DFT results

Q: What does DFT (LDA) give for the Ta-Mo-Cu-Pt compound TaMoCuPt (space group Pmmm, #47)?
A: The average volume per atom is 14 Å3/atom.

Task: estimate the DFT-PBEsol result for ordered Mg0.4Cd0.2Zn0.4O (space group R-3m, #166) (+1.5% [1-100] uniaxial strain) (remark: without LO-TO splitting).
Answer: highest Γ-point phonon frequency 595 1/cm

Task: estimate the DFT-PBEsol result for NaBiTi2O6 (space group P4mm).
Answer: lowest zone-center optical phonon frequency (negative if imaginary) 67.46 1/cm, average ε∞ 5.838, static refractive index n(0) averaged over directions 2.416 and double refraction (ne − no) -0.099
As measured, NaBiTi2O6 (alloy, R3c) has a refractive index of 2.321 (film, transmission fringes).

Q: What does DFT (r2SCAN) give for LaZnAl (space group Imm2)?
A: The length of lattice vector a is 4.675 Å, the b lattice parameter is 7.764 Å, the unit-cell edge length c is 7.609 Å, the density is 5.562 g/cm3 and the average nearest-neighbor distance ⟨dNN⟩ is 2.820 Å.